Calculations on Pd5Sn in R32 with r²SCAN (remark: without LO-TO splitting) yield a maximum zone-center phonon frequency (no LO-TO splitting) of 202 1/cm.
With GGA-PBEsol, we obtain for CaCo2SiSb in I4mm (+2.4% (001) biaxial strain, out-of-plane dimension fixed) (remark: without LO-TO splitting) a maximum zone-center phonon frequency (no LO-TO splitting) of 369 1/cm.
With HSE, we obtain for CaMgGa3 in I-4m2 (remark: without LO-TO splitting) a maximum zone-center phonon frequency (no LO-TO splitting) of 259 1/cm.
Calculations on Ag3As in Pm-3m with GGA-PBEsol (remark: without LO-TO splitting) yield a maximum zone-center phonon frequency (no LO-TO splitting) of 274 1/cm.
Calculations on BaIrSiO6 in P312 with GGA-PBEsol (remark: doubtful; without LO-TO splitting) yield a maximum zone-center phonon frequency (no LO-TO splitting) of 735 1/cm.
With DFT-LDA, we obtain for PtSBr2 in P2_1/m (+2% (100) biaxial strain) (remark: without LO-TO splitting) a maximum zone-center phonon frequency (no LO-TO splitting) of 377 1/cm.
Calculations on Mg2PtSn in P4/mmm with GGA-PBEsol (remark: without LO-TO splitting) yield a maximum zone-center phonon frequency (no LO-TO splitting) of 275 1/cm.
With GGA-PBEsol, we obtain for MgHgSe2 in I-42d (+1% uniaxial strain along [001]) (remark: without LO-TO splitting) a maximum zone-center phonon frequency (no LO-TO splitting) of 285 1/cm.
Calculations on Co3CuAl4 in P4/mmm with HSE (remark: without LO-TO splitting) yield a maximum zone-center phonon frequency (no LO-TO splitting) of 430 1/cm.
Calculations on PbTiF6 in Fm-3m (+3% uniaxial strain along [001]) with r²SCAN (remark: without LO-TO splitting) yield a maximum zone-center phonon frequency (no LO-TO splitting) of 623 1/cm.
Calculations on Ni2SiO4 in Fd-3m (+1.6% biaxial strain in the (110) plane, other dimensions held) with GGA-PBEsol (remark: without LO-TO splitting) yield a maximum zone-center phonon frequency (no LO-TO splitting) of 765 1/cm. In the lab, unstrained Ni2SiO4 (Fd-3m) shows a highest zone-centre phonon of 848 cm⁻¹ (Raman).
With GGA-PBEsol, we obtain for Al5Bi2As2Sb in R3m (remark: without LO-TO splitting) a maximum zone-center phonon frequency (no LO-TO splitting) of 344 1/cm.
With GGA-PBEsol, we obtain for W3Si4 in I4/mmm (+3.38% shear strain between [110] and [001]) (remark: without LO-TO splitting) a maximum zone-center phonon frequency (no LO-TO splitting) of 441 1/cm.
Calculations on ordered Hf0.5Zr0.5Ag in P4mm with PET-OMAD-S (machine-learned potential) (remark: without LO-TO splitting) yield a maximum zone-center phonon frequency (no LO-TO splitting) of 195 1/cm.
Calculations on Ru2CoAl4 in R-3m (+2% uniaxial deformation along [11-20], cell otherwise fixed) with PET-OMat-S (machine-learned potential) (remark: without LO-TO splitting) yield a maximum zone-center phonon frequency (no LO-TO splitting) of 333 1/cm.
Calculations on SrCaAuP in F-43m with DFT-LDA (remark: without LO-TO splitting) yield a maximum zone-center phonon frequency (no LO-TO splitting) of 172 1/cm.
Calculations on Al4PAs2Sb in P-42m (uniaxial [110] strain of +1.2%) with GGA-PBEsol (remark: without LO-TO splitting) yield a maximum zone-center phonon frequency (no LO-TO splitting) of 387 1/cm.
With CHGNet 0.3.0 (machine-learned potential), we obtain for La2FeZnO6 in R-3 (at 20 GPa) (remark: without LO-TO splitting) a maximum zone-center phonon frequency (no LO-TO splitting) of 871 1/cm.
Calculations on L12 MnNi3 in Pm-3m (uniaxial [110] strain of +1%) with PET-OMat-S (machine-learned potential) (remark: without LO-TO splitting) yield a maximum zone-center phonon frequency (no LO-TO splitting) of 286 1/cm.
Calculations on CaPdAu6 in I4/mmm with r²SCAN (remark: without LO-TO splitting) yield a maximum zone-center phonon frequency (no LO-TO splitting) of 243 1/cm.
With r²SCAN, we obtain for CsSnH in Ama2 (+0.75% shear strain between [010] and [100]) (remark: without LO-TO splitting) a maximum zone-center phonon frequency (no LO-TO splitting) of 1568 1/cm.
Calculations on TaNbWMo in P4mm with GGA-PBEsol (remark: without LO-TO splitting) yield a maximum zone-center phonon frequency (no LO-TO splitting) of 261 1/cm.
Calculations on Ca4Bi6O13 in Amm2 (under 10 GPa) with GGA-PBEsol (remark: without LO-TO splitting) yield a maximum zone-center phonon frequency (no LO-TO splitting) of 690 1/cm.
Calculations on BaSrAl4S4Se4 in C222 (at 4 GPa) with GGA-PBEsol (remark: without LO-TO splitting) yield a maximum zone-center phonon frequency (no LO-TO splitting) of 494 1/cm.
Calculations on MoIr5 in Cmmm (under 8 GPa) with GGA-PBEsol (remark: without LO-TO splitting) yield a maximum zone-center phonon frequency (no LO-TO splitting) of 241 1/cm.
With HSE, we obtain for Pb3GeS3Se in Pmmm (remark: without LO-TO splitting) a maximum zone-center phonon frequency (no LO-TO splitting) of 204 1/cm.
Calculations on Zn2Sb2O7 in C2/m with r²SCAN (remark: without LO-TO splitting) yield a maximum zone-center phonon frequency (no LO-TO splitting) of 930 1/cm.
Calculations on NaBO2 in I-42d with PET-MAD-S 1.6 (machine-learned potential) (remark: without LO-TO splitting) yield a maximum zone-center phonon frequency (no LO-TO splitting) of 988 1/cm.
Calculations on HfPdCuGe2 in I-4m2 with HSE (remark: without LO-TO splitting) yield a maximum zone-center phonon frequency (no LO-TO splitting) of 327 1/cm.
Calculations on Sn4Ge7Si in P3m1 with GFN1-xTB (tight binding) (remark: without LO-TO splitting) yield a maximum zone-center phonon frequency (no LO-TO splitting) of 292 1/cm.
With r²SCAN, we obtain for CoSi in Pnma (remark: without LO-TO splitting) a maximum zone-center phonon frequency (no LO-TO splitting) of 468 1/cm. Measurements on CoSi (P213) find a highest zone-centre phonon of 420 cm⁻¹ (single crystal, infrared reflectivity).
Calculations on NiB2 in P6_3/mmc with GGA-PBEsol (remark: without LO-TO splitting) yield a maximum zone-center phonon frequency (no LO-TO splitting) of 664 1/cm.